Calculated properties

We ran DFT-HSE06 on SrLaRhO4 (I4mm) and found that its computed E_g (direct) is 2.60 eV, its computed E_g^SOC is 1.51 eV and its computed E_g^dir (with SOC) is 2.56 eV.
We ran DFT-HSE06 on monoclinic YAu2O4 (C2/c, no. 15) and found that its computed E_g (direct) is 1.97 eV and its computed E_g^SOC is 1.84 eV.
We ran DFT-HSE06 on wurtz-kesterite Li2ZnGeSe4 and found that its computed E_g (direct) is 2.95 eV, its computed E_g^SOC is 2.74 eV and its computed E_g^dir (with SOC) is 2.84 eV. Measurements on it find a band gap of 2.5 eV (powder, diffuse reflectance) and a band gap of 2.5 eV (monoclinic, approximate value).
We ran r²SCAN+rVV10 on monoclinic AgPSe4 (C2/c, no. 15) and found that its computed E_g (direct) is 0.53 eV.
We ran DFT-HSE06 on trigonal TlBaCeBr6 (P-31c, no. 163) and found that its computed E_g (direct) is 4.69 eV.
When trigonal ZnRhF6 (P-31c, no. 163) is calculated with DFT-HSE06, the computed E_g (direct) is 2.28 eV.
We ran DFT-HSE06 on orthorhombic NaLiNH (Pnma, no. 62) and found that its computed E_g (direct) is 2.21 eV and its computed E_g^SOC is 2.21 eV.
We ran GW (G0W0@r²SCAN) on tetragonal InAlSb2 (I-42d, no. 122) and found that its computed E_g (direct) is 1.41 eV, its VBM quasiparticle weight Z is 0.77, its CBM quasiparticle weight Z is 0.78, its computed E_g^SOC is 1.20 eV and its computed E_g^dir (with SOC) is 1.20 eV.
We ran DFT-HSE06 on HfVAt6 (P-31m) and found that its computed E_g (direct) is 2.33 eV and its computed E_g^SOC is 1.71 eV.
We ran DFT-r2SCAN on cubic RbCaIrH6 (F-43m, no. 216) and found that its computed E_g (direct) is 3.48 eV and its computed E_g^SOC is 3.15 eV.
We ran r²SCAN+rVV10 on Tl2HI2 (C2/m) and found that its computed E_g (direct) is 2.26 eV and its computed E_g^SOC is 1.93 eV.
We ran r²SCAN+rVV10 on monoclinic Rb2PbNpS4 (P2/m, no. 10) and found that its computed E_g (direct) is 1.06 eV and its computed E_g^SOC is 0.96 eV.
We ran DFT-HSE06 on V(SO4)F3 (Pbcn) and found that its computed E_g (direct) is 2.02 eV and its computed E_g^SOC is 1.97 eV.
We ran DFT-HSE06 on orthorhombic La2GeO2S3 (Pnma, no. 62) and found that its computed E_g (direct) is 3.74 eV and its computed E_g^SOC is 3.46 eV.
When 3R-ZrCl2 (R3m) is calculated with DFT-HSE06, the computed E_g (direct) is 2.04 eV and the computed E_g^SOC is 1.35 eV.
We ran DFT-HSE06 on orthorhombic Ca2C3 (Fdd2, no. 43) and found that its computed E_g (direct) is 1.86 eV and its computed E_g^SOC is 1.79 eV.